- AgAuIn2S4 (space group I-4, no. 82): revPBE0 calculated lowest direct bandgap 1.650 eV
- K2LiAs (space group R3m, no. 160): PBEsol (remark: doubtful: the gap is so narrow that the bands may be inverted) electron effective mass 0.09 m0
- YWN3 (space group Pmc21): RPA@r2SCAN enthalpy of formation -1.02 eV atom⁻¹
- Cs2Pb2I5Br (space group Amm2): r2SCAN harmonic mean of the directional hole effective masses 0.234 m0, Γ-point frequency of the computational cell's topmost phonon branch 124.6 cm^-1
- NaCaBi (space group F-43m): LDA (remark: without LO-TO splitting) ω_max(Γ) 170 cm^-1
- Nb3In (space group Pm-3n), at 12 GPa: r2SCAN cell volume per atom 17.5 Å^3/atom [measured: Nb3In (Pm-3n) at ambient pressure: volume 18.64 Å³/atom (diffraction)]
- CdZn5S4Se2 (space group P3m1, no. 156): HSE06 calculated lowest direct bandgap 1.858 eV, harmonic mean of the directional hole effective masses 0.489 m0
- Au2Cu3 (space group I4/mmm, no. 139), at 3 gigapascals: PET-OMat-S (machine-learned potential) cell volume per atom 14.0 Å^3/atom
- BaBi2Al2O7 (space group R32, no. 155): AM05 wavenumber of the lowest-lying optical phonon at the Brillouin zone centre (negative if imaginary) -26.91 cm^-1
- ordered K0.5Rb0.5TlO (space group Cm, no. 8), (010) in-plane biaxial strain of -2.4%, no out-of-plane cell relaxation: PBEsol (remark: without LO-TO splitting) ω_max(Γ) 368 cm^-1
- ordered Cd0.5Zn0.5S0.75Se0.25 (space group R3m, no. 160): PET-OMat-S+D3(BJ) (machine-learned potential) compression modulus 62 GPa
- Au2AsPS8 (space group C2): vdW-DF2 enthalpy of formation -0.09 eV atom⁻¹
- Pd3Mg (space group I4/mmm, no. 139): PBEsol (remark: without LO-TO splitting) ω_max(Γ) 268 cm^-1
- AuSn2Bi3 (space group Cc, no. 9): LDA DOS within ~0.4 eV of EF 0.277 states/eV per atom
- Mg2CdZnS4 (space group R3m): r2SCAN cell volume per atom 17.9 Å^3/atom
- α-Bi2SeO5: r2SCAN+D3(BJ) (remark: without LO-TO splitting) ω_max(Γ) 819 cm^-1